Q: What does r²SCAN give for Nb₂ON₂F (I4/mmm)?
A: The K0 is 255 GPa.

Q: What does an independent-particle absorption spectrum (r²SCAN, shifted to HSE06's gap) give for BaY₂ZrTe₆ (P-31m)?
A: The independent-particle birefringence Δn in the long-wavelength limit is 0.267, the variation of the optical absorption onset with polarisation is 0.46 eV, the long-wavelength refractive index (IPA) is 2.69, the high-frequency dielectric constant ε∞ in the independent-particle approximation is 7.22, the theoretical maximum solar cell efficiency for a film 100 nm thick is 16.0 % and the computed absorption onset offset E_onset − Eg is 0.40 eV.

Q: What does r²SCAN give for the In₂Ta₄O₁₁ (01-12) surface (R-3c)?
A: The E_surf is 0.81 J/m².

Task: estimate the r²SCAN+rVV10 result for Li2Zr2Rh2TlSb (I-42d).
Answer: formation energy per atom -0.70 eV per atom

Task: estimate the r²SCAN with the gap of HSE06, with independent particles result for Rb₃Y₂ScSe₂S₄ (P-3m1).
Answer: Im(ñ) of the film at 193 nm 0.92 and film RI at 193 nm 2.20

Q: What does r²SCAN give for NaAlSi₂O₆ jadeite (temperature: 300)?
A: The κL along c at room temperature (r2SCAN-BTE) is 11.97 W/mK.
As measured, NaAlSi2O6 (C2/c) has a thermal conductivity of 4.6 W/(m K) (jadeite, 298 K, natural).

Task: estimate the r²SCAN result for MgGeTeO₆ (P312) (temperature: 300, grain: 20).
Answer: phonon thermal conductivity κph in the direction where it is highest, from the Boltzmann equation with r2SCAN at room temperature 30.74 W/mK, average LTC at room temperature excluding isotope scattering, from r2SCAN Boltzmann transport calculations 25.82 W/mK, r2SCAN BTE 4ph share of heat-carrying phonon scattering at room temperature 1.6 %, κ-weighted median phonon MFP (r2SCAN, BTE, 300 K) 85.1 nm, a-axis lattice thermal conductivity at room temperature (r2SCAN, phonon BTE) 22.18 W/mK and κph(300 K) parallel to b from the Peierls–Boltzmann equation at the r²SCAN level 22.18 W/mK

Q: What does r²SCAN+U give for Li₂TiO₃ (Imm2)?
A: The cell volume per atom is 8.6 A^3/atom.
As measured, Li2TiO3 (C2/c) has a volume of 8.86 Å³/atom (diffraction).